| Formula | Space group | System | Method | Result | expt. |
|---|---|---|---|---|---|
| H3S2 | P1, #1 | - | rev-vdW-DF2 | formation enthalpy -0.14 eV atom⁻¹ | - |
| Sr2CdH6 | P-3m1 | on the lattice of Sr2MgH6 | M06-SX | calculated band-gap energy 2.46 eV | - |
| RuBi2 | Fm-3m, #225 | - | PET-OMat-S (machine-learned potential) | formation enthalpy 0.27 eV atom⁻¹ | - |
| MgHg2Zn3S6 | Pmm2 | at 2 GPa | r²SCAN+D4 | average volume per atom 21.2 A^3/atom | - |
| rhombohedral Bi | - | - | r2SCAN | unit-cell edge length a 4.535 Å; unit-cell parameter c 12.36 Å; crystal density 9.458 g cm⁻³; mean NN distance 3.073 Å; shortest Bi–neighbor distance in the first coordination shell 3.073 Å; distance from Bi to its farthest first-shell neighbor 3.628 Å | a = 4.54, c = 11.84 Å (A7, hexagonal axes), density 9.78 g/cm³ (rhombohedral, 293 K) |
| HfWSiGe | P2_1/m, #11 | fixed HfTiSiGe cell | optB88-vdW | mean density of states in a window of roughly ±0.2 eV centred on E_F 0.503 states/eV per atom | - |
| SnO | Pmn2_1, #31 | -1.5% biaxial strain parallel to (100), zero out-of-plane strain | RS-DDH | calculated band-gap energy 2.01 eV | unstrained SnO (P4/nmm): band gap 0.7 eV |
| AgZn5 | Cmmm, #65 | uniaxially strained by -1.5% along [010] | r2SCAN | average volume per atom 14.5 A^3/atom | - |